Calculated properties

Within r²SCAN, a (001)-oriented surface of krutaite (CuSe2) (12.1-Å-thick slab) is found to have a work function of 5.12 eV.
monoclinic BiSbTe3 in P2/m was studied in optB88-vdW (remark: doubtful: it includes the strain energy of another functional's geometry), where its formation energy equals -0.16 eV per atom.
A (11-20)-oriented surface of WC-type MoP (8.0-Å-thick slab) was studied in GGA-PBEsol, where its density of states within about 0.2 eV of the Fermi level equals 0.919 states/eV per atom.
Within GGA-PBEsol, a (101)-oriented surface of tetragonal AuAg in P4/mmm (14.1-Å-thick slab) is found to have a density of states within about 0.2 eV of the Fermi level of 0.263 states/eV per atom.
Experimentally, bulk Sb2Te3 (R-3m) has a band gap of 0.3 eV (300 K). A sheet of Sb2Te3 in R-3m (3 layers) was studied in HSE, where its calculated band gap equals 0.41 eV.
When bulk Ga2S3 (Cc) is measured, the band gap is 3.4 eV. Within GGA-PBE, a (11-20)-oriented surface of rhombohedral Ga2S3 in R-3 (12.4-Å-thick slab) (remark: doubtful: the cells may differ in a second way, such as a distortion that only some of them made, so their differences needn't come from the stated change) is found to have a calculated smallest direct gap of 1.652 eV.
A neutral W monovacancy (next to 6 S) in trigonal WSeS in P-3m1 (36-atom host supercell, chemical potentials taken from the elemental phases) was studied in PBE+D3(BJ), where its formation energy equals 5.82 eV.
Within optB86b-vdW, a (110) film of NiFe (about 9 Å thick ({100} on the underlying cubic axes)) is found to have a calculated band gap of 0.00 eV.
Within SCAN, a (100)-oriented surface of orthorhombic B3NP2 in Imm2 (6.0-Å-thick slab) is found to have an electron affinity of 4.57 eV.
Within GGA-PBE, a (100)-oriented surface of orthorhombic GeSe2 in Fdd2 (6.9-Å-thick slab) is found to have an ionization energy of 5.36 eV.
Within TPSS, orthorhombic PdPt3Co4 in Cmmm is found to have a density of states within about 0.4 eV of the Fermi level of 1.060 states/eV per atom, a spin polarisation near the Fermi level of -59.67 % and a largest spin moment on one atom of 1.874 μB.
Within rev-vdW-DF2, a two-dimensional crystal of monoclinic TiHf2S6 in C2/m (1 monolayer) is found to have an ionization energy of 6.35 eV.
As2Sb2SeTe5 in Pm was studied in PBE+D3(BJ), where its formation energy equals -0.07 eV per atom.
Within r²SCAN+rVV10, a (10-10)-oriented surface of hexagonal ZnNiLa in P-62m (18.5-Å-thick slab) is found to have a work function of 2.76 eV.
KNaInAl in I-4m2 was studied in PET-MAD-S 1.6 (machine-learned potential), where its energy of mixing from Na2InAl and K2InAl in the F-43m structure equals 28.52 meV/atom.
The (001) surface of C54 TiSi2 in Fddd (8.5 Å film) was studied in GGA-PBEsol, where its surface energy equals 2.16 J/m².
Within GGA-PBEsol, trigonal InBAs2 in P3m1 is found to have a density of states within about 0.2 eV of the Fermi level of 0.178 states/eV per atom and a mean Fermi velocity of 4.252 10⁵ m/s.
A (110)-oriented surface of chalcopyrite MgSiAs2 in I-42d (6.3-Å-thick slab) was studied in HSE06@PBE, where its electron affinity equals 4.53 eV.
Within PBE+D4, a (11-20)-oriented surface of CuPt-ordered In2PAs (4.2-Å-thick slab) is found to have an ionization energy of 5.20 eV.
Sn-site As in rhombohedral Si2GeSn in R3m (1 out of 7) was studied in PET-OMAD-S (machine-learned potential), where its substitution energy equals -0.05 eV.
Within DFT-LDA, TiCo2Mn in Fm-3m is found to have a spin polarisation near the Fermi level of 10.76 % and a largest spin moment on one atom of 2.771 μB.
Experiment gives MnBaO3 (P63/mmc) an ordered moment of 1.31 μB (for Mn, 1.7 K, neutron powder diffraction). Within GGA-PBEsol, 2H-MnBaO3 in P6_3/mmc (remark: not the ground state) is found to have a largest spin moment on one atom of 2.398 μB.
Within GGA-PBE, a (11-20)-oriented surface of rhombohedral PdFe in R-3m (9.5-Å-thick slab) (remark: doubtful: differences from other cells or methods may come from unequal k-meshes, smearings or other settings) is found to have a largest spin moment on one atom of 3.031 μB.
Within PET-OMAD-S (machine-learned potential), hexagonal Hf2S in P6_3/mmc is found to have a volume of 18.9 Å³ per atom.
Measurements on Rh (fcc, Fm-3m) find a work function of 4.8 eV (photoelectric). Within GGA-PBEsol, a (311)-oriented surface of Rh (6.8-Å-thick slab) is found to have a work function of 4.86 eV.
Within HSE06@PBE, tetragonal GeSiS4 in I-4 is found to have a calculated widest gap near the Fermi level of 3.411 eV and a calculated gap between filled and empty levels of 3.411 eV.
A (10-10)-oriented surface of hexagonal Mg3SeTe2 in P6_3mc (7.8-Å-thick slab) was studied in GGA-PBE, where its surface energy equals 0.29 J/m².
Cd4Zn2SSe5 in P1 was studied in r²SCAN, where its lattice constant a equals 4.180 Å, its lattice constant b equals 8.064 Å, its lattice constant c equals 10.01 Å, its density equals 5.330 g/cm³, its mean distance to the nearest neighbour equals 2.502 Å and its mean distance from Zn to its 4 nearest neighbours equals 2.485 Å.
Within GGA-PBEsol, a (001)-oriented surface of rock-salt LaS in Fm-3m (14.5-Å-thick slab) is found to have a mean distance to the nearest neighbour of 2.852 Å, a distance between the film's outermost nuclei of 11.84 Å and a shortest distance between two atoms of 2.778 Å.
Te-site P in trigonal MoSeTe in P-3m1 (1 in every 8, with +1.2% equibiaxial strain parallel to (0001) in the ordered crystal's frame) was studied in DFT-LDA (remark: doubtful: it includes the strain energy of another functional's geometry), where its substitution energy equals 0.34 eV.
Within GGA-PBE, orthorhombic Cd6S4TeSe in C222 is found to have a formation energy of -0.60 eV per atom.
A neutral Ga antisite on the In site (next to 1 Ga and 3 S) in trigonal Ga2In2SSe3 in P3m1 (32-atom host supercell, chemical potentials taken from the elemental phases) was studied in rev-vdW-DF2 (remark: doubtful: it includes the strain energy of another functional's geometry), where its formation energy equals -0.24 eV.